First-principles data

orthorhombic Cl2 Li5 P1 S4 (space group Amm2, #38), +1% biaxial strain in the (001) plane; GW (G₀W₀@PBE); calculated energy band gap: 4.73 eV
rhombohedral PbHgTe$_2$ (lead mercury telluride) (space group R3m, #160), +3.6% biaxial strain in the (0001) plane, other dimensions held; GLLB-SC; calculated energy band gap: 0.37 eV
orthorhombic InGa$_2$AlSb$_4$ (indium gallium aluminum antimonide) (space group Pmm2, #25), -2.4% biaxial strain in the (001) plane; DFT-HSE06; calculated energy band gap: 0.83 eV
tetragonal Ti$_4$H$_5$ (titanium hydride) (space group P$\bar{4}$2m, #111), +3% biaxial strain in the (001) plane; SCAN; calculated energy band gap: 0.00 eV
tetragonal C1 Ge2 Pb3 (space group I$\bar{4}$m2, #119); vdW-DF-cx; calculated energy band gap: 0.00 eV
La3Si2 (space group P4/mbm), at 3 GPa; optB86b-vdW; calculated energy band gap: 0.00 eV
aluminum iodide (AlI$_3$), two-dimensional crystal, +3% biaxial strain in its plane; r²SCAN+D3(BJ); calculated energy band gap: 2.98 eV
orthorhombic intermetallic TiNbAl$_6$ (space group Cmmm, #65); DFT-PBE; calculated energy band gap: 0.00 eV
monoclinic As2 Ga6 P1 Sb3 (space group Pm, #6); DFT-HSE06 (remark: doubtful: the step to a band edge, which was taken from another method's bands, may not hold here); calculated energy band gap: 0.22 eV
Sc2GaAlO6 (space group R3); GW (G₀W₀@PBE); calculated energy band gap: 6.37 eV
trigonal Al4 S1 Se1 Te2 (space group P3m1, #156), -0.8% biaxial strain in the (0001) plane; r²SCAN+D3(BJ); calculated energy band gap: 1.17 eV
hexagonal lead sulfide (PbS) (space group P6$_3$mc, #186); rev-vdW-DF2; calculated energy band gap: 0.24 eV; vs lab value: PbS (Fm-3m): band gap 0.4 eV (bulk)
rhombohedral Cs1 I2 Na1 O8 (space group R$\bar{3}$m, #166); PBE0@PBE; calculated energy band gap: 5.25 eV
cubic germanium telluride (space group Fm$\bar{3}$m, #225); HSEsol; calculated energy band gap: 0.37 eV; vs lab value: GeTe (amorphous): optical gap 0.7 eV (amorphous)
orthorhombic ordered Sn$_{0.5}$Ge$_{0.5}$O (space group Pmn2$_1$, #31); DFT (LDA); calculated energy band gap: 1.33 eV
tetragonal ordered Hf$_{0.5}$Zr$_{0.5}$O$_2$ (space group P$\bar{4}$m2, #115), -1.5% uniaxial strain along [001], other dimensions held; GW (G₀W₀@PBE); calculated energy band gap: 5.72 eV
trigonal Ba$_3$ZrSn$_2$O$_9$ (barium zirconium tin oxide) (space group P$\bar{3}$m1, #164); HSE06@PBE; calculated energy band gap: 4.14 eV
trigonal intermetallic Rb$_5$Ag$_3$ (space group P3m1, #156); DFT-PBE; calculated energy band gap: 0.00 eV
tetragonal ordered Zr$_{0.5}$Ti$_{0.5}$O$_2$ (space group I$\bar{4}$m2, #119), +1.5% biaxial strain in the (001) plane; WC; calculated energy band gap: 2.12 eV; vs lab value: unstrained Zr0.5Ti0.5O2 (alloy, Pbcn): band gap 3.65 eV (diffuse reflectance at room temperature)
rutile tin dioxide; DFT-HSE06; calculated energy band gap: 2.75 eV; vs lab value: band gap 3.8 eV (rutile, powder, UV-vis-NIR diffuse reflectance)
CoAg (space group R-3m); optB88-vdW; calculated energy band gap: 0.00 eV
alpha-cesium chromium trichloride (space group P6$_3$/mmc, #194), spins ferromagnetic; DFT-r2SCAN; calculated energy band gap: 0.00 eV
tetragonal Pb$_2$TiHfO$_6$ (lead titanium hafnium oxide) (space group P4/mmm, #123); DFT-PBE; calculated energy band gap: 2.32 eV
rhombohedral HfTi$_6$C$_7$ (hafnium titanium carbide) (space group R$\bar{3}$m, #166), at 12 GPa; LAK; calculated energy band gap: 0.00 eV
trigonal Bi$_2$Te (bismuth telluride) (space group P$\bar{3}$m1, #164), on the lattice of Bi2Se; PBE+D3; calculated energy band gap: 0.00 eV
PbIn2ZrO6 (space group R32), at 1.5 GPa; HSE06@PBE; calculated energy band gap: 3.31 eV
trigonal ordered Cd$_{0.5}$Zn$_{0.5}$Se (space group P3m1, #156); WC; calculated energy band gap: 0.61 eV; vs lab value: Cd0.5Zn0.5Se (alloy, F-43m): band gap 2.1 eV (experimental value quoted from Adachi's 2009 compilation)
ZnSnO2 (space group P4mm); HSE06@PBE; calculated energy band gap: 2.23 eV
orthorhombic Ge1 O8 Si1 Sn2 (space group Cmmm, #65), +2.4% uniaxial strain along [001], other dimensions held; HSE06@PBE; calculated energy band gap: 2.91 eV
zinc-blende BP (space group F-43m); revPBE; calculated energy band gap: 1.36 eV; vs lab value: band gap 2.02 eV
Pb3ZrTi2O9 (space group Pmm2), +2% biaxial strain in the (010) plane; GLLB-SC; calculated energy band gap: 3.69 eV
TiTaMoAl9 (space group Fmm2); DFT-PBEsol; calculated energy band gap: 0.00 eV